At the GW (G₀W₀@HSE06) level, SrSiV2O8 (P-3) shows a theoretical energy band gap of 5.64 eV.
According to r²SCAN, Al₄InP₃Sb₂ (Imm2) has a theoretical energy band gap of 0.99 eV.
According to HSEsol, CsRbTlSb(010) surface (Imm2) (film 6.2 angstroms in thickness) has a theoretical energy band gap of 0.58 eV.
According to HSE06, a (311) slab of Ni₂B (dinickel boride) (Fm3̄m) (film 8.7 angstroms in thickness) has a theoretical energy band gap of 0.00 eV. Measurements on bulk Ni2B (I4/mcm) find a band gap of 0 eV (metallic, no gap).
At the r²SCAN level, LaIrAs₂(112̄0) surface (R3̄m) (film 10.2 angstroms in thickness) shows a theoretical energy band gap of 0.00 eV.
At the HSE06+D3 level, LaTlI (P3̄m1) shows a theoretical energy band gap of 0.53 eV.
According to AM05, LuBiO₄ (I4₁/a) has a theoretical energy band gap of 0.92 eV.
According to HSE06, a slab model of the (001) surface of Ti₅O₂ (about 8 Å thick, with zirconium in place of the outermost titanium) has a theoretical energy band gap of 0.00 eV.
At the TM level, a two-dimensional (2D) nanosheet of Mg₂Ga₂S₂Se₃ (P3̄m1) (2 monolayers) shows a theoretical energy band gap of 1.13 eV.
At the r²SCAN level, Pd₄Cu₅(110) surface (I4/mmm) (film 17.0 angstroms in thickness) shows a theoretical energy band gap of 0.00 eV.
According to PBEsol, EuNiGe₃(100) surface (I4mm) (film 6.4 angstroms in thickness) has a theoretical energy band gap of 0.00 eV. Experimentally, bulk EuNiGe3 (I4mm) has a band gap of 0 eV (metallic, no gap).
According to r²SCAN, Ti2Pd5Cu (I4/mmm) has a theoretical energy band gap of 0.00 eV.
According to HSE06, a slab model of the (100) surface of SrInN (thickness t ≈ 10 Å (ordered-cell indices), Tl substitution at the outermost In sites) has a theoretical energy band gap of 0.00 eV.
At the WC level, WCo₂Al (P4/mmm) shows a theoretical energy band gap of 0.00 eV.
According to PBEsol, FeCoPtNi(112̄0) surface (R3m) (film 3.9 angstroms in thickness) has a theoretical energy band gap of 0.00 eV.
According to PBEsol, MgInGa4O8 (F-43m) has a theoretical energy band gap of 0.00 eV.